Mg₂CuZn₃ [#166], (101̄4) surface plane by r2SCAN -> specific surface energy 1.30 J/m^2
InAlO3 [C2/m], (100) surface by PBEsol -> ionisation energy 6.71 eV
Ba₄Nb₆O₁₃ [#107] by r2SCAN -> shear modulus μ 88 GPa, E-modulus 224 GPa
Mn4Ni5Al3 [P3m1], (11-20) surface by r2SCAN -> work function φ 4.62 eV
Ga7GeTcSi7O28 [P1] by HSE06 -> computed E_gap 3.20 eV
Li2Cr2O7 [P-1] by HSE06 -> computed direct band gap 3.85 eV
Sc₈Mg₄Hf₄As₁₅Te [#99] by r2SCAN -> E_form -1.24 eV atom⁻¹
MnP-type WP [Pnma], (101) surface, slab: large by r2SCAN -> energy of oxygen adsorption with the regularized-restored SCAN (r²SCAN) functional -0.99 eV
HfTa₅N₁₀ [#38], V_N⁰ defect, N-rich growth conditions by r2SCAN -> ΔEf -2.73 eV
Mn₂Co₂Ni₂SnGe [#166], (0001) surface plane by r2SCAN -> specific surface energy 1.89 J/m^2
PdCd [P4/mmm] by r2SCAN -> magnetic moment 0.00 μB per atom
NaGdO₂ [#141] by r2SCAN -> magnetic moment 0.00 μB per atom
GaAl₅O₉ [#9] by r2SCAN -> volume 8.7 A^3/atom
CO2 [Cmce] by r2SCAN+rVV10 -> volume 13.5 A^3/atom; vs measured: CO2 (Pa-3): volume 14.82 Å³/atom (150 K, diffraction)
InAl2As3 [Pmn21] by r2SCAN+rVV10 -> volume 24.4 A^3/atom
MnAl₃₀GeO₄₈ [#1] by r2SCAN -> energy above the lowest-energy combination of other phases 116 meV/atom
KNi₂B₂ [#63] by r2SCAN -> magnetic moment 0.00 μB per atom
Ti₄In₂C₃ [#164] by r2SCAN -> volume 13.8 A^3/atom
AgIn7Ga24O48 [P1] by HSE06 -> E_form -1.80 eV atom⁻¹
U(HPO3)2 [P-3m1] by r2SCAN+rVV10 -> volume 13.6 A^3/atom
PbIn₂O₅ [#63] by HSE06 -> computed E_gap 1.56 eV
La₂SbN [#63] by r2SCAN -> computed E_gap 0.00 eV
cubic perovskite BaRuO3 [Pm-3m] by r2SCAN -> calculated density 7.35 g/cc, energy above the lowest-energy combination of other phases 31 meV/atom, cohesive energy 5.39 eV atom⁻¹, density of states at the Fermi level 0.25 per eV per atom
ScHf₃C₄ [#221] by r2SCAN -> ⟨γ⟩_Wulff 1.82 J/m^2, dominant facet family's share of the equilibrium crystal shape (ECS) area 100 %, flatness of the equilibrium crystal shape 1, Wulff shape elongation 1, Wadell sphericity of the Wulff polyhedron 0.81, energy of formation of a 5 nm nanocrystal -0.703 eV atom⁻¹
Al₂TeO₆ [#136] by the study of doping limits (r2SCAN, against HSE06's band edges) -> p-type Fermi-level pinning energy above the valence-band maximum 0.66 eV, CBM energy minus n-type Fermi-level pinning energy 0.38 eV
BaAc₃SbTe₃ [#123] by r2SCAN+rVV10 -> volume 38.7 A^3/atom
CoNi₃N [#221] by r2SCAN -> volume 10.2 A^3/atom
KPdAs₂ [#10], Hᵢ defect by r2SCAN+rVV10 -> interstitial hydrogen binding energy -0.46 eV, partial atomic volume of a single added H atom 6.9 Å^3, change in the cell's net magnetic moment due to a single hydrogen interstitial 0.00 μB
Nb₂VAl [#225], (331) surface plane by r2SCAN+rVV10 -> work function φ 4.30 eV
MoGa₃Al [#166] by r2SCAN -> volume 19.9 A^3/atom
Mg₃Si₄H₄Br₆ [#164] by G0W0 from r2SCAN, before the exciton -> computed G0W0 band gap without excitonic effects 3.60 eV
CuTa₁₂Mo₁₁O₄₈ [#5] by PBE0 (remark: the magnetic order is undecided) -> magnetic moment 0.04 μB per atom